At the r²SCAN-L level, rock-salt BaS (Fm-3m) shows an energy of formation of -2.35 eV per atom. When it is measured, the formation enthalpy is -460 kJ/mol (298 K, tabulated standard enthalpy).

At the PBE level, L21 Co2MnSi shows an energy of formation of -0.43 eV per atom. In the lab, it shows a formation enthalpy of -169.6 kJ/mol (powder, 298 K, high-temperature direct synthesis calorimetry).

According to HSE06, corrected for spin-orbit coupling, Ba2YGaTe5 (Cmc21, orthorhombic) has an energy of formation of -1.51 eV per atom.

At the BEEF-vdW level, chalcopyrite AgAlS2 shows an energy of formation of -0.80 eV per atom.